{"formula": "Sb2STe2", "sg": "C2/m", "case": "+0.75% shear deformation between [010] and [100]", "xc": "PBE+D3(BJ)", "energy relative to the unstrained cell [meV/atom]": 0.113, "shear stress [GPa]": 0.162}
{"formula": "Sr2HfTiO6", "sg": "Pmm2", "case": "+3% biaxial strain in the (010) plane, other dimensions held", "xc": "r²SCAN", "mean distance to the nearest neighbour [Å]": 2.109, "shortest distance from Ti to its first shell of neighbours [Å]": 1.815, "longest distance from Ti to its first shell of neighbours [Å]": 2.364}
{"formula": "Ge2SeS", "sg": "Pmc21", "case": "+1.2% biaxial strain in the (001) plane", "xc": "rev-vdW-DF2", "lattice constant a [Å]": 3.833, "lattice constant b [Å]": 4.401, "lattice constant c [Å]": 10.78, "density [g/cm³]": 4.682, "mean distance to the nearest neighbour [Å]": 2.489, "shortest distance from Ge to its first shell of neighbours [Å]": 2.428}
{"formula": "Zr6CN3", "sg": "R3", "case": "+0.75% axial strain in the [0001] direction", "xc": "GGA-PBE", "lattice constant a [Å]": 5.670, "lattice constant c [Å]": 15.95, "density [g/cm³]": 6.746, "mean distance to the nearest neighbour [Å]": 2.279, "shortest distance from Zr to its first shell of neighbours [Å]": 2.273, "longest distance from Zr to its first shell of neighbours [Å]": 2.331}
{"formula": "BeZnSeTe", "sg": "P3m1", "xc": "RPBE", "mean electron mass [m_e]": 0.19}
{"formula": "Hf3ZrO8", "sg": "P1", "xc": "r²SCAN", "computed band gap [eV]": 4.63}
{"formula": "Nb2S3Se", "sg": "P3m1", "xc": "GFN1-xTB (tight binding)", "density of states within about 0.2 eV of the Fermi level [states/eV per atom]": 1.482}
{"formula": "Mn6GaO8", "sg": "R-3m", "xc": "PBE+U", "volume [Å³/atom]": 14.7}
{"formula": "Mo3Cr3Ga2", "sg": "R32", "xc": "PET-OMat-S (machine-learned potential)", "shear modulus (Hill average) [GPa]": 98.32, "Young's modulus (Hill average) [GPa]": 256.1, "elastic constant C11 [GPa]": 341.6, "elastic constant C12 [GPa]": 149.4, "elastic constant C13 [GPa]": 155.7, "elastic constant C33 [GPa]": 338.0}
{"formula": "AgPdSi2", "sg": "Cmcm", "xc": "r²SCAN", "density of states within about 0.2 eV of the Fermi level [states/eV per atom]": 0.367}
{"formula": "GeC", "sg": "Cm", "case": "+1.2% uniaxial strain along [010]", "xc": "GGA-PBEsol", "computed band gap [eV]": 0.00}
{"formula": "CdZnS2", "sg": "Ima2", "case": "biaxial ε∥ = -1.5%, (100) plane", "xc": "r²SCAN", "hole mass (harmonic mean over directions) [m_e]": 0.435, "energy relative to the unstrained cell [meV/atom]": 3.804, "mean in-plane stress, positive in tension [GPa]": -1.677}
{"formula": "PbSi5C3Ge3", "sg": "P3m1", "xc": "PET-OMat-S (machine-learned potential)", "energy of formation [eV/atom]": 0.18}
{"formula": "CaCd2S3", "sg": "Cmmm", "xc": "GGA-PBEsol", "density [g/cm³]": 4.237, "mean distance to the nearest neighbour [Å]": 2.580, "lattice constant a [Å]": 5.146, "lattice constant b [Å]": 14.56, "lattice constant c [Å]": 3.777, "mean distance from the Ca site to its 8 nearest neighbours [Å]": 3.070}
{"formula": "Sr2HfSnO6", "sg": "P4/mmm", "case": "P4/mmm symmetry prior to optimization", "xc": "RPBE", "remark": "doubtful: it includes the strain energy of another functional's geometry", "energy of formation [eV/atom]": -2.53}
{"formula": "Na2Cu2TeO6", "sg": "C2/m", "xc": "PBEsol+U", "largest spin moment on one atom [μB]": 0.706}
{"formula": "silicon(IV) oxide", "sg": "Cc", "case": "-3.6% axial strain in the [010] direction", "xc": "rev-vdW-DF2", "computed smallest direct gap [eV]": 5.516, "expt.": "unstrained SiO2 (P42/mnm): optical gap = 8.75 eV (single crystal, 290 K, optical absorption threshold)"}
{"formula": "Ga2InN3", "sg": "P-3m1", "xc": "GW (G0W0@PBEsol)", "computed smallest direct gap [eV]": 2.082}
{"formula": "HfPtS2Se2", "sg": "P3m1", "xc": "r2SCAN+D3(BJ)", "remark": "without LO-TO splitting", "top optical phonon [cm-1]": 325}
{"formula": "Zr2TiNiSi4", "sg": "Pm", "case": "-1% axial strain in the [010] direction", "xc": "GGA-PBE", "longest distance from Zr to its first shell of neighbours [Å]": 3.488, "mean transverse strain [%]": 0.362}
{"formula": "YGaN2", "sg": "P-4m2", "xc": "PET-MAD-S 1.6 (machine-learned potential)", "remark": "without LO-TO splitting", "top optical phonon [cm-1]": 614}
{"formula": "HfTi2N3", "sg": "P-3m1", "xc": "GGA-PBEsol", "density of states within about 0.2 eV of the Fermi level [states/eV per atom]": 0.346}
{"formula": "CdMnS2", "sg": "Cm", "case": "+2.4% axial strain in the [100] direction", "xc": "GGA-PBEsol", "lattice constant a [Å]": 7.118, "lattice constant b [Å]": 11.92, "lattice constant c [Å]": 6.499, "density [g/cm³]": 4.183, "mean distance to the nearest neighbour [Å]": 2.424, "shortest distance from Cd to its first shell of neighbours [Å]": 2.526}
{"formula": "RuRhCo2", "sg": "Cm", "case": "biaxial ε∥ = -1%, (010) plane", "xc": "GGA-PBE", "volume [Å³/atom]": 12.3}
{"formula": "NaCrF4", "sg": "P21/c", "xc": "r²SCAN", "net moment [μB/atom]": 0.00}
{"formula": "Pb2HfSnO6", "sg": "I4mm", "case": "with the lattice vectors of Pb2TiSnO6", "xc": "GGA-PBEsol", "mean distance to the nearest neighbour [Å]": 2.099, "mean distance from the Hf site to its 6 nearest neighbours [Å]": 2.026}
{"formula": "TaW3S6Te2", "sg": "P3m1", "case": "+0.75% axial strain in the [1-100] direction", "xc": "PBE+D3(BJ)", "remark": "doubtful", "density of states within about 0.4 eV of the Fermi level [states/eV per atom]": 0.242}
{"formula": "MgGeO2", "sg": "P4/nmm", "xc": "vdW-DF-cx", "remark": "doubtful: it includes the strain energy of another functional's geometry", "energy of formation [eV/atom]": -1.76}
{"formula": "LaPbAlNbO6", "sg": "P4/nmm", "xc": "r2SCAN+rVV10", "computed band gap [eV]": 0.00}
{"formula": "Li2AuGa", "sg": "F-43m", "case": "under 10 GPa pressure", "xc": "r²SCAN", "density of states within about 0.2 eV of the Fermi level [states/eV per atom]": 0.259, "mean Fermi velocity [10⁵ m/s]": 11.46}
{"formula": "ZrWO5", "sg": "I4mm", "case": "under 10 GPa pressure", "xc": "GGA-PBEsol", "computed band gap [eV]": 1.67}
{"formula": "Ga4PAsSb2", "sg": "Cm", "case": "biaxial ε∥ = -2%, (001) plane", "xc": "GGA-PBE", "energy relative to the unstrained cell [meV/atom]": 7.550, "mean in-plane stress, positive in tension [GPa]": -2.278}